| Crystal | Space group | Case | lab value | Method | Remark | Result |
|---|---|---|---|---|---|---|
| monoclinic ordered MgSnAs0.5P1.5 (11-1) surface | C2, monoclinic | MgSnAsP-terminated, with MgSnP2 beneath, from the bulk band edges | - | r2SCAN+rVV10 | - | ionization potential 5.47 eV |
| orthorhombic barium zincate (010) surface | Cmcm, orthorhombic | O-terminated, with Ba beneath, from the bulk band edges | - | HSE06 | - | E_vac − E_CBM 1.80 eV |
| monoclinic C8H6Br2Cu2N4 | P2_1/c, monoclinic | - | volume 12.88 Å³/atom (296 K, diffraction) | r2SCAN+rVV10 | - | volume 12.3 Å^3/atom |
| indium(III) phosphide | - | V_In-mediated La_In diffusion, -3 charge state | - | r²SCAN | The r2SCAN search in 216 sites also met a path whose top is at only about 1.9 eV | migration barrier for 3D percolation 2.10 eV |
| rutile stannic oxide | - | H interstitial complexed with a vacancy on the Sn sublattice | - | PBE0 | v_Sn–H_i can rearrange into a lower defect; v_Sn can rearrange into a lower defect | E_b (V_Sn[3-] + H_i[+] -> (V_Sn-H_i)[2-], positive means attraction) 3.06 eV |
| wurtzite-derived Mg2SbN3 | Cmc2_1, orthorhombic | Sb on the Mg site, in equilibrium with the competing phases the host would decompose into | - | r2SCAN with HSE06 band edges | further charges may be stable | defect formation enthalpy with the Fermi energy at midgap 2.02 eV |
| hexagonal Ag1 Ba1 Sb1 | P6_3/mmc, hexagonal | O substitutional on Sb, at the chemical potential limit most favorable to the defect | - | r2SCAN+rVV10 with HSE06 band edges | - | defect formation enthalpy with the Fermi energy at midgap 2.76 eV |
| gallium(III) arsenide | - | V_Ga-mediated Zr_Ga diffusion, -2 charge state | - | r²SCAN | this method missed its lab check | migration energy E_m for 3D transport 2.05 eV |
| monoclinic Ba2 F10 Mg3 | C2/m, monoclinic | neutral vacancy on the Ba sublattice, Ba-rich chemical potentials, position 4i, (x, y, z) = (0.11, 0, 0.72) | - | r²SCAN | - | defect formation enthalpy ΔH_f 14.66 eV |
| monoclinic F5 Fe1 Mn1 (11-2) surface | C2/c, monoclinic | terminated by 2 F, with F beneath, from the bulk band edges | - | r2SCAN+U | - | E_vac − E_CBM 5.34 eV |
| tetragonal Co2 Ge2 Sr1 | I4/mmm, tetragonal | Co–Ge antisite pair, charge: 0 | - | r²SCAN | - | formation energy of a close antisite pair 2.48 eV |
| tetragonal ordered Mg0.5Zn0.5Te | P-4m2, tetragonal | Li substitutional on Mg, at the chemical potential limit most favorable to the defect | - | r2SCAN+rVV10 with HSE06 band edges | further charges may be stable | defect formation enthalpy with the Fermi energy at midgap 0.07 eV |